| compound | symmetry | method | remark | result | experiment |
|---|---|---|---|---|---|
| tetragonal NdAlGe | #109 | vdW-DF-cx | - | cell volume per atom 21.8 Å³ per atom | - |
| CdCl2-type nickelous iodide | #166 | HSE06+D3 | - | spin moment at the Ni site 1.52 μB | ordered moment 1.6 μB (for Ni, 4.2 K, neutron diffraction) |
| K3SmAs2S8 | C2/c | rev-vdW-DF2 | - | lattice constant a 10.371 Å; lattice constant b 18.668 Å; lattice parameter c 8.782 Å; unit-cell angle β 116.56 ° | - |
| Tm2CdS4 | Fd-3m | rev-vdW-DF2 | - | formation enthalpy -1.75 eV/atom | - |
| rhombohedral LuFe₂O₄ | #166 | DFT (LDA) | - | formation enthalpy -2.17 eV/atom | - |
| tetragonal Sr₂CuO₂Cl₂ (SCOC) | #139 | HSE06+D3 | of the electrons alone, at long wavelengths | optical index n 1.96; birefringence Δn 0.129 | - |
| Ba3MgSb2O9 | P63/mmc | RPBE | of the electrons alone, at long wavelengths | optical index n 1.99; birefringence Δn 0.0459 | - |
| tetragonal ZrAu₂ | #139 | vdW-DF-cx | - | lattice constant a 3.546 Å; lattice parameter c 8.759 Å | a = 3.544, c = 8.732 Å (MoSi2 type) |
| rock salt sodium fluoride | - | PET-MAD (a learned potential that was trained on r²SCAN), at its own relaxed structure and not DFT's | - | formation enthalpy -2.96 eV/atom | formation enthalpy -576.5 kJ/mol (rocksalt, 298 K) |
| orthorhombic Bi₂WO₆ (bismuth tungsten oxide) | #29 | B3LYP | - | formation enthalpy -1.77 eV/atom | formation enthalpy -1441 kJ/mol (oxide-melt solution calorimetry) |
| layered perovskite lanthanum dititanate | #4 | DFT (r2SCAN) | - | cell volume per atom 12.8 Å³ per atom | volume 12.65 Å³/atom (diffraction) |
| paraelectric antimony sulphoiodide | - | HSEsol | - | optical dielectric constant 8.88 | SbSI (phase not stated): electronic permittivity 10 (along c, 295 K) |